First-principles data

tetragonal ZnMnSnO4 (P4_122) / r²SCAN+U / shear modulus 52 GPa / Young's modulus 141 GPa
orthorhombic ScZr2N3 (Immm) / r2SCAN (remark: 100% if the elements aren't told apart) / share of the equilibrium shape on its main form of face 67 %
cubic SrTiO3 / r2SCAN / depth of the self-trapped hole's level 0.90 eV / hole self-trapping energy 0.154 eV
trigonal ordered Zr0.75Ti0.25As (P3m1) / r2SCAN / density 6.55 g/cm³ / energy above competing phases 7 meV/atom / cohesive energy 5.41 eV/atom / states at Fermi level 0.38 per eV per atom
hexagonal Ba3Te2O9 (P6_3/mmc) / r2SCAN / volume 15 Å³/atom; vs expt.: volume = 15.19 Å³/atom (diffraction)
tetragonal Bi2RuO6 (P4_2/mnm) / r2SCAN / volume 14 Å³/atom
rhombohedral CaNd3Pt8 (R3m) / r2SCAN / adsorption energy of H by r2SCAN -1.07 eV
MgZr3Co8 (R3m) / r2SCAN / energy of formation -0.2 eV/atom
orthorhombic LaNi4Rh (Cmmm) / r2SCAN / energy of formation -0.3 eV/atom
clinoenstatite (MgSiO3), (010)-oriented surface / r2SCAN / surface energy 1.2 J/m2
orthorhombic CdGaSbSe(110) (Pca2_1) / r²SCAN+rVV10 / surface energy 0.5 J/m2
sulvanite-type Cu3NbS4 (P-43m), neutral v_S, S-rich / B3LYP / defect formation energy 3.5 eV
cubic Zr4Zn2S(311) (Fd-3m) / r2SCAN / surface energy 1.6 J/m2
monoclinic Au3SnP7 (P2_1/m) / derived from HSE06, and from the study of doping limits (r²SCAN, against HSE06's band edges) / span between the two doping limits 1.49 eV
tetragonal TiPt2Cu (P4/mmm) / r²SCAN+rVV10 (remark: the magnetic order is undecided) / net moment 0.0 μB/atom
YIrO5 (C2/c) / r2SCAN / volume 14 Å³/atom